{"compound": "cubic AuLi2Ge", "space_group": "F-43m", "method": "MACE-MPA-0 (machine-learned potential)", "average volume per atom [Å³/atom]": 15.3, "experiment": "volume = 14.68 Å³/atom (diffraction)"}
{"compound": "trigonal ReSnS4", "space_group": "P3m1", "system": "at 1.5 GPa", "method": "rev-vdW-DF2", "average volume per atom [Å³/atom]": 19.8}
{"compound": "hexagonal PdFe", "space_group": "P6_3/mmc", "system": "+2% biaxial strain in the (0001) plane", "method": "MEAM (force field)", "average volume per atom [Å³/atom]": 13.9}
{"compound": "trigonal Mo4S3Se5", "space_group": "P3m1", "system": "P3m1 order with 30% unlike pairs", "method": "PET-MAD-S 1.6+D3(BJ) (machine-learned potential)", "average volume per atom [Å³/atom]": 19.5}
{"compound": "cubic WZn6O8", "space_group": "Fm-3m", "system": "at 4 GPa", "method": "GGA-PBE", "average volume per atom [Å³/atom]": 11.1}
{"compound": "orthorhombic Ni2GeSi", "space_group": "Pmm2", "system": "+1% biaxial strain in the (001) plane", "method": "GGA-PBEsol", "average volume per atom [Å³/atom]": 12.2}
{"compound": "monoclinic PtNiCo4Ru2", "space_group": "P2/m", "method": "GGA-PBE", "average volume per atom [Å³/atom]": 12.4}
{"compound": "LaAgPbSb", "space_group": "P4/nmm", "system": "+3% biaxial strain in the (110) plane", "method": "DFT-LDA", "average volume per atom [Å³/atom]": 26.6}
{"compound": "orthorhombic ScLa3", "space_group": "Imm2", "system": "+1.2% uniaxial strain along [010]", "method": "BLYP", "average volume per atom [Å³/atom]": 36.3}
{"compound": "monoclinic MnPS3", "space_group": "C2/m", "method": "rev-vdW-DF2", "average volume per atom [Å³/atom]": 19.9}
{"compound": "β-CdH2O2", "system": "+1.5% uniaxial strain along [11-20]", "method": "DFT-LDA", "average volume per atom [Å³/atom]": 9.3, "experiment": "unstrained CdH2O2 (Cm): volume = 9.85 Å³/atom (diffraction)"}
{"compound": "monoclinic SnSi3", "space_group": "P2_1/m", "method": "CHGNet 0.3.0 (machine-learned potential)", "average volume per atom [Å³/atom]": 23.6}
{"compound": "tetragonal Cu2Nd2Mg", "space_group": "P4/mbm", "system": "-0.8% biaxial strain in the (001) plane", "method": "MACE-MPA-0 (machine-learned potential)", "average volume per atom [Å³/atom]": 23.3, "experiment": "unstrained Cu2Nd2Mg (P4/mbm): volume = 23.26 Å³/atom (diffraction)"}
{"compound": "W2ReO9", "space_group": "P-3m1", "system": "+0.8% biaxial strain in the (0001) plane", "method": "PET-MAD-S 1.6 (machine-learned potential)", "average volume per atom [Å³/atom]": 13.6}
{"compound": "rhombohedral Zn2SeTe", "space_group": "R3m", "system": "-3% biaxial strain in the (0001) plane", "method": "GGA-PBE", "average volume per atom [Å³/atom]": 25.4}
{"compound": "rhombohedral ZnPbTe2", "space_group": "R-3m", "method": "GGA-PBE", "average volume per atom [Å³/atom]": 29.3}
{"compound": "hexagonal GaInZn2O5", "space_group": "P6_3/mmc", "system": "-1.5% biaxial strain in the (0001) plane", "method": "PET-OMat-S (machine-learned potential)", "average volume per atom [Å³/atom]": 12.1}
{"compound": "SnSi4C5", "space_group": "P3m1", "system": "-3% uniaxial strain along [1-100]", "method": "GFN1-xTB (tight binding)", "average volume per atom [Å³/atom]": 11.5}
{"compound": "orthorhombic Pt2GeSi", "space_group": "Pmc2_1", "system": "+1% biaxial strain in the (001) plane", "method": "GGA-PBE", "average volume per atom [Å³/atom]": 16.4}
{"compound": "hexagonal ZrHfN2", "space_group": "P-6m2", "method": "PET-MAD-S 1.6 (machine-learned potential)", "average volume per atom [Å³/atom]": 11.8}
{"compound": "orthorhombic Zn6MgO7", "space_group": "Imm2", "system": "+2% biaxial strain in the (001) plane", "method": "GGA-PBE", "average volume per atom [Å³/atom]": 12.5}
{"compound": "fcc Ru", "method": "r²SCAN", "average volume per atom [Å³/atom]": 13.6, "experiment": "Ru (P63/mmc): volume = 13.57 Å³/atom (diffraction)"}
{"compound": "SiC", "space_group": "P-6m2", "method": "DFT-LDA", "average volume per atom [Å³/atom]": 8.9, "experiment": "SiC (R3m): volume = 10.36 Å³/atom (diffraction)"}
{"compound": "trigonal MgGeO2", "space_group": "P3m1", "method": "PET-OMat-S (machine-learned potential)", "average volume per atom [Å³/atom]": 15.9}
{"compound": "L11 CoPt", "space_group": "R-3m", "method": "SevenNet-0 (machine-learned potential)", "average volume per atom [Å³/atom]": 13.7, "experiment": "CoPt (P4/mmm): volume = 13.34 Å³/atom (diffraction)"}
{"compound": "B-V2O5", "method": "DFT-LDA", "average volume per atom [Å³/atom]": 9.8, "experiment": "V2O5 (Pmmn): volume = 12.91 Å³/atom (diffraction)"}
{"compound": "hexagonal LiY6Sc", "space_group": "P-6m2", "method": "r²SCAN", "average volume per atom [Å³/atom]": 30.7}
{"compound": "CrReS6", "space_group": "P4/m", "system": "at 5 GPa", "method": "r²SCAN", "average volume per atom [Å³/atom]": 18.6}
{"compound": "tetragonal LiO", "space_group": "P4_2/mmc", "method": "MACE-MPA-0 (machine-learned potential)", "average volume per atom [Å³/atom]": 11.3, "experiment": "LiO (P63/mmc): volume = 8.37 Å³/atom (diffraction)"}
{"compound": "orthorhombic NbTa2N3", "space_group": "Imm2", "system": "+2.4% uniaxial strain along [001]", "method": "GGA-PBEsol", "average volume per atom [Å³/atom]": 10.8}
{"compound": "monoclinic MnCaO2", "space_group": "C2/m", "method": "PET-OMat-S (machine-learned potential)", "average volume per atom [Å³/atom]": 12.7}
{"compound": "RuCo2NiSi4", "space_group": "R-3m", "system": "-1.2% uniaxial strain along [11-20]", "method": "GGA-PBE", "average volume per atom [Å³/atom]": 11.4}